According to AM05, Ca2Nb3O8 [C2/m] (remark: doubtful: a missing or small moment may come from starting with too little spin, or none) has a DOS near EF (about ±0.4 eV) of 0.299 states/eV per atom.
At the HSE06 level, the (100) surface of Cd3S2Te [Imm2] (6.4 Å film) shows a γ_surf of 0.33 J m-2.
According to HSE06, the (110) surface of RuRh2NiAl4 [P4mm] (6.3 Å film) has a calculated electronic band gap of 0.00 eV.
At the r²SCAN level, the PbTe2(100) surface [I4/mcm] (slab thickness = 10.3 Å) shows an electron affinity χ of 4.73 eV.
According to mTASK, substitutional Zn on the Li site in F6LiSb [R-3] (1 out of 4) (remark: doubtful) has a total magnetization of the cell of 0.491 Bohr magnetons and a maximum local spin moment of 0.066 Bohr magnetons.
According to PBEsol+DMFT, the AgAu2CoIn(11-20) surface [P3m1] (slab thickness = 6.5 Å) has a highest long-lived on-site d-electron moment in the paramagnetic (PM) phase of 1.877 Bohr magnetons and a maximum instantaneous local moment of a d shell of 1.960 Bohr magnetons.
At the HSE06 level, a neutral vacant Mg site in Co3CrMg2S8 [R-3m] (pure-element reservoirs, 28-atom supercell) (remark: not the ground state; doubtful: it includes the strain energy of another functional's geometry) shows an E_f of 5.16 eV.
At the SCAN+rVV10 level, Ga2PSb [P3m1] (remark: doubtful: it includes the strain energy of another functional's geometry) shows a formation energy per atom of -0.19 eV atom⁻¹.
According to rVV10, a neutral In-on-Se antisite (site 1 of 4) in InGaSe2 [P-6m2] (48-atom cell) (remark: doubtful) has a total magnetization of the cell of 0.373 Bohr magnetons and a maximum local spin moment of 0.038 Bohr magnetons.
According to HSE06, Mo2S8SnV [P3m1] has a DOS near EF (about ±0.4 eV) of 0.064 states/eV per atom, a spin polarization near the Fermi level of 28.45 % and a maximum local spin moment of 1.172 Bohr magnetons.
According to PBEsol, the HfNi5Sc4(110) surface [P4/mmm] (slab thickness = 8.8 Å) has a DOS near EF (about ±0.2 eV) of 0.733 states/eV per atom.
At the PBEsol level, Ca3Ga4Pt4 [I-42m] shows a DOS near EF (about ±0.4 eV) of 0.338 states/eV per atom.
According to HSE06, the AlC2Hf4Se(11-20) surface [P-6m2] (slab thickness = 6.6 Å) (remark: doubtful: it includes the strain energy of another functional's geometry) has a γ_surf of 2.30 J m-2.
At the HSE06 level, substitutional Bi on the Se site (next to 1 Cd and 3 Zn) in CdSe2Zn [C2] (1 out of 18) (remark: doubtful: a hybrid seldom loses a moment, so this one has probably kept a false state from its start) shows a calculated max. energy gap near EF of 0.723 eV, a calculated HOMO-LUMO energy gap ΔEHL of 0.000 eV, a total magnetization of the cell of 0.000 Bohr magnetons and a maximum local spin moment of 0.001 Bohr magnetons. Experiment gives undoped CdSe2Zn (alloy, F-43m) a band gap of 2.1 eV (experimental value quoted from Adachi's 2009 compilation).
At the PBEsol level, the (11-20) surface of Ta2Mo [P-3m1] (9.1 Å film) shows a DOS near EF (about ±0.2 eV) of 0.962 states/eV per atom.
According to HSE06, Au substituting for Cu (site 2 of 2) in BaSrCu [P1] (1 in 12) (remark: doubtful) has a calculated HOMO-LUMO energy gap ΔEHL of 0.077 eV.
At the evGW0@r2SCAN level, substitutional I on the Cl site in CaClO2Y [C2/m] (1 out of 6) shows a calculated max. energy gap near EF of 5.994 eV and a calculated HOMO-LUMO energy gap ΔEHL of 5.994 eV.
At the mBEEF level, Br2Cl4PtRa [C2] shows an average volume per atom of 30.6 A^3/atom.
According to r²SCAN, a neutral Te vacancy (next to 2 Cd and 2 Hg) in Cd3HgTe4 [Pmm2] (32-atom cell, from the pure elements) has an E_f of 2.04 eV.
At the r²SCAN level, a neutral Al vacancy (4-fold site) in Sr2AuZn4Al3 [P-4m2] (40-atom cell, from the pure elements) shows an E_f of 1.06 eV.
At the HSE06 level, AgIrSc2 [Fm-3m] shows a DOS near EF (about ±0.4 eV) of 0.468 states/eV per atom.
At the PBEsol level, Ca2GaPt4Sn3 [P-4m2] shows a DOS near EF (about ±0.4 eV) of 0.487 states/eV per atom.
According to r²SCAN, the In2La3Zn(110) surface [P4/mmm] (slab thickness = 10.6 Å) has a workfunction of 2.93 eV.
At the PBEsol level, a neutral Ge vacancy in CuGe [P63/mmc] (32-atom cell, Ge-rich) shows an E_f of 1.31 eV.